- FLuO3Se in P21/m, monoclinic, on the lattice of InSeO3F: HISS calculated energy band gap 5.85 eV
- AgAu3In2Pd6 in Cm, monoclinic: MS-PBEl ΔHf -0.34 eV/atom
- SiP in R3m: r2SCAN+rVV10 (remark: without LO-TO splitting) top zone-centre optical mode 548 1/cm; vs experiment: SiP (Cmc21): highest zone-centre phonon = 554 cm⁻¹ (polarised Raman)
- CGe4Si5 in R3m, rhombohedral: SevenNet-l3i5 (machine-learned potential) lowest zone-center optical phonon frequency (negative if imaginary) 58.04 1/cm
- CuNb2Ru in Fm-3m, cubic: DFT (PBEsol) (remark: doubtful: the cell is unstable against strain in DFT) elastic stiffness c11 146.1 GPa, elastic stiffness c12 250.4 GPa, elastic stiffness c44 27.27 GPa
- Cd3Mg3Se5Te in P3m1, trigonal, -1.6% uniaxial strain along [0001]: DD-RSH-CAM calculated energy band gap 1.97 eV
- NbRbS3 in Cmc21, orthorhombic: DFT (PBEsol) cell parameter a 7.073 Å, b 12.16 Å, length of lattice vector c 5.911 Å, crystallographic density Dx 3.586 g/cm³, mean distance to the closest neighbouring atom 2.539 Å
- InN4ScY2 in Pmmm, orthorhombic, at 5 GPa: mBJ calculated energy band gap 1.72 eV